We ran r2SCAN+rVV10 on zincospiroffite (Zn2Te3O8) and found that its V/N is 14.4 Å³/atom. In the lab, it shows a volume of 14.82 Å³/atom (diffraction).
We ran r2SCAN+rVV10 on barium tetraborate (BaB4O7) (R-3) and found that its V/N is 11.6 Å³/atom.
We ran r2SCAN+rVV10 on NaSbB6O12 (P-3) and found that its V/N is 12.7 Å³/atom.
We ran r²SCAN on CaGeO3 (R-3c) and found that its V/N is 10.4 Å³/atom. When CaGeO3 (Pnma) is measured, the volume is 10.32 Å³/atom (diffraction).
We ran r²SCAN on monazite-type bismuth(III) arsenate and found that its V/N is 13.5 Å³/atom. Experimentally, BiAsO4 (P21/c) has a volume of 13.35 Å³/atom (diffraction).
When Tl4AuI3 (thallium gold iodide) (Im-3m) is calculated with r2SCAN+rVV10, the V/N is 33.8 Å³/atom.
When Zn2Mo3O8 (zinc molybdenum oxide) (P6_3mc) is calculated with r2SCANh, the V/N is 10.9 Å³/atom. When it is measured, the volume is 11.03 Å³/atom (293 K, diffraction).
When KPS2 (Pnma) is calculated with HSE06+D3, the V/N is 23.9 Å³/atom.
We ran r²SCAN on AgReO4 (P3121) and found that its V/N is 16.9 Å³/atom. Measurements on AgReO4 (I41/a) find a volume of 14.18 Å³/atom (297 K, diffraction).
We ran r2SCAN+rVV10 on LiSbS2 (Fd-3m) and found that its V/N is 20.2 Å³/atom.
When HfTi2O3 (hafnium titanium oxide) (P-62m) is calculated with r²SCAN, the V/N is 10.9 Å³/atom.
We ran r²SCAN on intermetallic LiCa2Mg3 (P6_3/mmc) and found that its V/N is 28.1 Å³/atom.